Calculated properties

Formula; Space group; Method; Volume [Å³/atom]; measured
BN; P-6m2; rVV10; 9.0; BN (F-43m): volume 5.91 Å³/atom (diffraction)
ordered CdS₀.₆Se₀.₂Te₀.₂; #160; Stillinger-Weber (force field); 27.0; -
SnSiGe2; R3m; MACE-MPA-0 (machine-learned potential); 25.3; -
CoNiAl₂; #4; MEAM (force field); 12.5; -
Al₂BP₃; #6; SevenNet-0+D3(BJ) (machine-learned potential); 17.0; -
ordered In₀.₅Ga₀.₅N; #115; SevenNet-l3i5 (machine-learned potential); 13.8; -
TiRuRhAl; #99; PET-MAD-S 1.6 (machine-learned potential); 14.0; -
ZrMoP₂; #44; PET-OMat-S (machine-learned potential); 16.4; -
Hg₃S₂Se; #8; DFT-PBE; 28.3; -
copper monoxide (CuO); #131; DFT-PBE; 11.2; CuO (C2/c): volume 10.11 Å³/atom (diffraction)
ordered Sn₀.₁Si₀.₄Ge₀.₅; #44; DFT-PBE; 23.4; -
ordered Mg₀.₅Zn₀.₅O; #65; DFT (LDA); 12.1; -
ordered Hf₀.₇₅Ti₀.₂₅O₂; #121; DFT (LDA); 10.4; -
Cr2GaC MAX phase; P63/mmc; DFT-PBEsol; 10.7; -
ordered TlGaTe₁.₅Se₀.₅; #42; DFT-PBEsol; 28.6; -
MnFeTe₂; #164; DFT-PBE; 19.9; -
ordered Si₀.₅Ge₀.₅O₂; #173; MACE-MPA-0 (machine-learned potential); 17.2; -
α-wolfram; -; DFT-PBEsol; 15.7; volume 15.85 Å³/atom (diffraction)
AlInGaAs₃; #9; MACE-MPA-0 (machine-learned potential); 25.4; -
θ-aluminum(III) oxide; #12; SevenNet-0+D3(BJ) (machine-learned potential); 9.5; volume 9.37 Å³/atom (diffraction)
hawleyite (cadmium monosulfide); -; DFT-PBEsol; 24.8; volume 24.81 Å³/atom (diffraction)
MnFeNi₄Pt₂; #139; DFT-PBEsol; 12.1; -
titanium orthosilicate (TiSiO₄); #65; rigid-ion Morse (force field); 9.4; -
Hf₂Pd; #139; DFT-PBEsol; 18.9; volume 19.48 Å³/atom (diffraction)
HfTaS2Te2; P2/m; rev-vdW-DF2; 24.2; -
ordered Sr₃Al₀.₅In₀.₅N₃; #174; PW91; 20.3; -
ordered Mg₀.₂₅Zn₀.₇₅O; #38; MACE-MPA-0+D3(BJ) (machine-learned potential); 12.6; -
Sn₂AuAg₄In₅; #8; DFT-PBEsol; 21.5; -
ordered Al₀.₅In₀.₅P; #8; GFN1-xTB (tight binding); 23.7; -
Ba₂LaNbO₆; #12; DFT-PBEsol; 15.9; volume 16.10 Å³/atom (diffraction)
LiPS₃; #12; DFT-PBE; 22.0; volume 20.67 Å³/atom (diffraction)
PbSi₃C₄; #215; DFT-PBEsol; 12.0; -